B2NP in Pmn21
functional: SOGGA11
remark: without LO-TO splitting
highest phonon wavenumber at q = 0 (without LO–TO splitting): 1003 cm^-1

BeHg₃Se₃Te in Amm2
functional: MACE-MPA-0+D3(BJ) (machine-learned potential)
remark: without LO-TO splitting
highest phonon wavenumber at q = 0 (without LO–TO splitting): 396 cm^-1

NiPt4Al5 in P3m1
functional: PET-OMat-S (machine-learned potential)
remark: without LO-TO splitting
highest phonon wavenumber at q = 0 (without LO–TO splitting): 397 cm^-1

LaPd6Pb in P4/mmm
functional: GGA-PBEsol
remark: without LO-TO splitting
highest phonon wavenumber at q = 0 (without LO–TO splitting): 170 cm^-1

CBrN in I4mm
functional: SevenNet-0+D3(BJ) (machine-learned potential)
remark: without LO-TO splitting
highest phonon wavenumber at q = 0 (without LO–TO splitting): 2238 cm^-1
lab value: CBrN (Pmmn): highest zone-centre phonon 2190 cm⁻¹ (polycrystal, 78 K, Raman)

Ag₃InSb₂ in Cmcm
functional: PET-OMAD-S (machine-learned potential)
remark: without LO-TO splitting
highest phonon wavenumber at q = 0 (without LO–TO splitting): 195 cm^-1

Ta₄Ti₃ in P6/mmm
functional: GGA-PBEsol
remark: without LO-TO splitting
highest phonon wavenumber at q = 0 (without LO–TO splitting): 346 cm^-1

In8P2As4BiSb in I-42m
functional: GFN1-xTB (tight binding)
remark: without LO-TO splitting
highest phonon wavenumber at q = 0 (without LO–TO splitting): 319 cm^-1

Hf₄AuAsO₂ in P6̄m2
functional: MACE-MPA-0 (machine-learned potential)
remark: without LO-TO splitting
highest phonon wavenumber at q = 0 (without LO–TO splitting): 227 cm^-1

Fe₃Pt₄In in Pmmm
functional: GGA-PBEsol
remark: without LO-TO splitting
highest phonon wavenumber at q = 0 (without LO–TO splitting): 233 cm^-1

Nb₂Ti₃Mo₄ in P3̄m1
functional: GGA-PBEsol
remark: without LO-TO splitting
highest phonon wavenumber at q = 0 (without LO–TO splitting): 266 cm^-1

Ag₂In₂S₃Te in C2
functional: GGA-PBEsol
remark: without LO-TO splitting
highest phonon wavenumber at q = 0 (without LO–TO splitting): 300 cm^-1

KRb₅Ag₂Br₄ in C2/m
functional: GGA-PBEsol
remark: without LO-TO splitting
highest phonon wavenumber at q = 0 (without LO–TO splitting): 102 cm^-1

Rb₂HfClBr₅ in I4mm
functional: PET-MAD-S 1.6 (machine-learned potential)
remark: without LO-TO splitting
highest phonon wavenumber at q = 0 (without LO–TO splitting): 295 cm^-1

K₂ScRuO₆ in Fm3̄m
functional: GGA-PBEsol
remark: without LO-TO splitting
highest phonon wavenumber at q = 0 (without LO–TO splitting): 801 cm^-1

Mg₄CdHgCu₂Se₈ in Pm
functional: PET-MAD-S 1.6 (machine-learned potential)
remark: without LO-TO splitting
highest phonon wavenumber at q = 0 (without LO–TO splitting): 323 cm^-1